Simulation summary

r2SCAN gives Ba2ZnF7 in C2/c a formation energy of -3.23 eV/atom. r2SCAN predicts that MnCr2Se3S in Cm has a mean electron effective mass of 1.00 m_e. r²SCAN+rVV10 gives C20O2I2F8 in P21/c a volume of 12.7 Å³/atom. Measurements on it find a volume of 13.07 Å³/atom (100 K, diffraction). HSE06 predicts that KAg2ZrF8 in P-1 has a theoretical least direct gap of 1.22 eV.